Computed values

1. Mg$_{3}$Ru$_{5}$P$_{4}$ [Pm]: r2SCAN meta-GGA elastic constant (C44) 90.9 GPa, elastic constant (C55) 80.4 GPa, elastic constant (C66) 52.6 GPa, elastic constant (C15) -10.5 GPa, elastic constant (C25) -0.3 GPa, elastic constant (C35) 1.1 GPa
2. CH₃CoNa₃O₇P₂ [P2₁/m]: r2SCAN+rVV10 distance to the next valence band of its spin 0.11 eV
3. LiCd$_{2}$AlTe$_{4}$ [I$\bar{4}$]: r2SCAN+rVV10 energy of formation -0.67 eV/atom
4. jervisite (NaScSi$_{2}$O$_{6}$): GW (G₀W₀@r2SCAN) calculated band gap 8.70 eV
5. BaSrNi2P2 [P-3m1]: r2SCAN meta-GGA net moment 0.04 μB/atom
6. CaLa2InO [P4/mmm]: r2SCAN+rVV10 absorption of a small sphere in water (400 to 700 nm) 23 μm²/μm³, absorption of a small sphere in water (700 to 1350 nm) 5.8 μm²/μm³
7. Cs$_{3}$Pb$_{2}$SnCl$_{9}$ [P$\bar{3}$m1]: r2SCAN+SOC valence spin splitting 0.00 meV, valence spin splitting coefficient α 0.00 eV Å, conduction split off energy 1.34 eV, conduction spin splitting 0.00 meV, conduction spin splitting coefficient α 0.00 eV Å
8. BaMnRhAs2 [I-4m2]: r2SCAN meta-GGA shear modulus 31.6 GPa, Young's modulus 81.5 GPa, Poisson ratio 0.29, density 6.78 g/cm³, hydrostatic bulk modulus 65.0 GPa, universal anisotropy index 0.48
9. LaAuCd [P$\bar{6}$2m]: r2SCAN meta-GGA mean Bader basin volume (La) 23.1 Å³, mean Bader basin volume (Au) 28.8 Å³, mean Bader basin volume (Cd) 23.7 Å³
10. TiTa$_{3}$B$_{8}$ [P6/mmm]: r2SCAN meta-GGA field gradient Vzz (Ti) 2.21 ×10²¹ V/m², field gradient's asymmetry (Ti) 0.00, quadrupole coupling size (Ti) 13.2 MHz, highest NQR line (Ti) 2.83 MHz
11. K$_{2}$InPuO$_{6}$ [Fm$\bar{3}$m]: r2SCAN shifted to the HSE06 gap refractive index at long wavelengths 2.24, electronic permittivity 5.00, refractive index at 589 nm 2.43, Abbe number 5.9, onset of direct absorption at 1 per μm 2.87 eV, calculated onset above band gap 0.10 eV
12. CaPd3Zn2 [P6/mmm]: r2SCAN meta-GGA reflectance (450 nm) 61 %, reflectance (550 nm) 64 %, reflectance (633 nm) 58 %, reflectance (650 nm) 58 %
13. Yb2Sn2O7 [Fd-3m]: r2SCAN meta-GGA bulk modulus 186 GPa; vs lab value: bulk modulus = 192.2 GPa (powder, ultrasonic resonance)
14. Nb$_{6}$MoRu [Pm$\bar{3}$]: r2SCAN meta-GGA volume 17.3 Å³/atom
15. CsAg$_{2}$BiCl$_{6}$ [R3]: r2SCAN+rVV10 volume 28.3 Å³/atom
16. K4OsO4 [I4/m]: r2SCAN meta-GGA largest spin moment within a sphere 0.81 μB